## (11$\bar{2}$0)-oriented rhombohedral ordered Li$_{2}$S$_{0.5}$Se$_{0.5}$ surface [R$\bar{3}$m], film thickness 6.2 Å
DFT (LDA) results
ionization energy: 5.46 eV

## TaNbW2S8, Cl substituting for S (next to 1 Nb, 1 Ta and 1 W) in a sheet, 1 in 24
DFT-PBE results
substitutional energy: -0.42 eV

## (100)-oriented tetragonal In$_{5}$P$_{3}$Bi$_{2}$ surface [I$\bar{4}$m2], film thickness 4.4 Å
DFT-PBEsol results
surface energy γ: 0.39 J m-2

## cubic Bi$_{2}$Pt$_{3}$S$_{2}$ [I2$_{1}$3], B$_{S}$, 1 out of 8
PET-OMAD-S (machine-learned potential) results
substitutional energy: 1.97 eV

## trigonal Si$_{2}$SbAs$_{3}$O$_{14}$ [P3]
HSEsol results
remark: doubtful: it includes the strain energy of another functional's geometry
enthalpy of mixing ΔH$_{mix}$ from the P63/m end members SiSb$_{2}$O$_{7}$ and SiAs$_{2}$O$_{7}$: 9.350 meV atom⁻¹

## (001)-oriented tetragonal niobium disulphide surface [I4$_{1}$/amd], film thickness 4.8 Å
DFT-PBEsol results
surface energy γ: 0.63 J m-2

## monoclinic NiIrCoRuSi$_{8}$ [P2/m]
DFT-PBEsol results
average DOS within approximately ±0.4 eV of the Fermi level: 0.357 states/eV per atom

## Ni2GaAl2 [P3m1], (11-20) surface, 4.0 Å film
SevenNet-0 (machine-learned potential) results
surface energy γ: 1.24 J m-2

## tetragonal Zr$_{2}$CN [P4/mmm], C$_{i}^{0}$, 32-site supercell
rSCAN results
average DOS within approximately ±0.4 eV of the Fermi level: 0.242 states/eV per atom

## In2GaAlO6 [P-6m2], Pb substituting for In, 1 in 6
HSE03 results
theoretical widest DOS gap near the Fermi level E$_{F}$: 1.257 eV
theoretical HOMO-LUMO gap: 0.294 eV
total spin moment per cell: 1 μB
maximum local spin moment: 0.175 μB

## (110)-oriented zinc blende aluminium phosphide surface, film thickness 15.5 Å
HSE06@PBE results
theoretical direct band gap: 2.416 eV
experimental value: bulk AlP (F-43m): smallest direct gap 3.62 eV

## orthorhombic TiZrHfN$_{3}$ [Imm2]
rVV10 results
remark: doubtful: it includes the strain energy of another functional's geometry
E$_{f}$: -1.73 eV atom⁻¹

## (100)-oriented t-zirconium oxide surface, film thickness 3.6 Å
MACE-MPA-0 (machine-learned potential) results
surface energy γ: 0.82 J m-2
experimental value: ZrO2 (tetragonal, P42/nmc): mean surface energy 0.9 J/m² (powder, nanostructure, surface enthalpy, nanocrystalline, area from XRD crystallite size, oxide melt solution calorimetry)

## orthorhombic ordered Hg$_{0.5}$Cd$_{0.5}$Te [Fdd2]
DFT-PBEsol results
a: 9.205 Å
unit-cell edge length b: 9.209 Å
lattice constant c: 13.00 Å
ρ: 6.848 g/cm^3
average nearest-neighbor distance: 2.815 Å
average distance from Hg to its 4 nearest neighbors: 2.821 Å

## trigonal GaCu$_{2}$ScO$_{4}$ [P$\bar{3}$m1], Hg$_{Ga}$, 1 out of 4
r2SCAN+D3(BJ) results
substitutional energy: 4.96 eV

## (001)-oriented tetragonal tungsten silicide surface [I4/mmm], film thickness 11.7 Å
DFT-PBE results
average DOS within approximately ±0.2 eV of the Fermi level: 0.496 states/eV per atom

## aluminium antimonide, Al$_{Sb}^{0}$ in a sheet, 36-site supercell
WC results
electron work function: 4.02 eV

## orthorhombic SnHfO$_{4}$ [Cmmm]
DFT-PBE results
remark: doubtful: it includes the strain energy of another functional's geometry
E$_{f}$: -2.50 eV atom⁻¹

## (11$\bar{2}$0)-oriented hexagonal AuPt surface [P$\bar{6}$m2], film thickness 9.7 Å
DFT-r2SCAN results
surface energy γ: 1.42 J m-2

## (010)-oriented monoclinic Al$_{2}$GaScN$_{4}$ surface [Cm], film thickness 4.9 Å
DFT-PBE results
surface energy γ: 1.69 J m-2

## HfSeTe, Nb$_{Hf}$ in a sheet, with 8.33% niobium
DFT-PBEsol results
vertical distance between the top and bottom atoms: 3.391 Å
mean dopant–neighbour distance over the 6 closest atoms: 2.711 Å
per-atom area change ΔA/A$_{0}$: -1.639 %

## cubic Y$_{3}$SiN$_{4}$Br [P$\bar{4}$3m], Hf$_{Y}$, 1 out of 12
DFT-PBE results
remark: doubtful
total spin moment per cell: 0.992 μB

## hexagonal boron monoarsenide [P6$_{3}$/mmc], free-standing 2D crystal, 5-layer
DFT-r2SCAN results
remark: doubtful: so small a gap may close between the k-points
theoretical bandgap energy: 0.09 eV
experimental value: bulk BAs (zincblende, F-43m): band gap 1.83 eV (single crystal, UV-Vis transmission)

## (100)-oriented Pt2Mo-type Ni$_{2}$V surface, film thickness 3.7 Å
rev-vdW-DF2 results
remark: doubtful: it includes the strain energy of another functional's geometry
surface energy γ: 2.84 J m-2

## hexagonal ordered In$_{0.5}$Ga$_{0.5}$Se [P6$_{3}$mc], free-standing 2D crystal, 4-layer
DFT (LDA) results
remark: doubtful
ionization energy: 5.14 eV

## BiPO4 [Cmcm]
HSE06@PBE results
theoretical bandgap energy: 5.14 eV
experimental value: BiPO4 (phase not stated): band gap 3.85 eV

## tetragonal ordered Mg$_{0.6}$Zn$_{0.4}$O [I4/mmm], V$_{Zn}^{0}$, 50-site supercell
DFT-r2SCAN results
remark: doubtful: the moment doesn't fit the electron count, so bands are partly filled on this k-mesh
total spin moment per cell: 0.667 μB
maximum local spin moment: 0.109 μB

## SnPtS3Se [Pm], Ga substituting for Sn, 1 in 4
r2SCAN+rVV10 results
remark: doubtful: it includes the strain energy of another functional's geometry
substitutional energy: 0.47 eV

## monoclinic Nb$_{2}$YLaO$_{8}$ [C2], Mo$_{Nb}$ (site 2 of 2), 1 out of 4
DFT (LDA) results
substitutional energy: 3.26 eV

## rhombohedral TaTiCN [R3m]
r2SCAN+D3(BJ)-ATM results
average DOS within approximately ±0.4 eV of the Fermi level: 0.315 states/eV per atom

## monoclinic ordered NiCl$_{1.5}$Br$_{0.5}$ [C2/m], free-standing 2D crystal, 1 layer thick
DFT-PBE results
maximum local spin moment: 1.472 μB

## (110)-oriented tetragonal ordered Cs$_{0.5}$K$_{0.5}$F surface [P4/mmm], film thickness 5.7 Å
WC results
remark: doubtful: it includes the strain energy of another functional's geometry
surface energy γ: 0.10 J m-2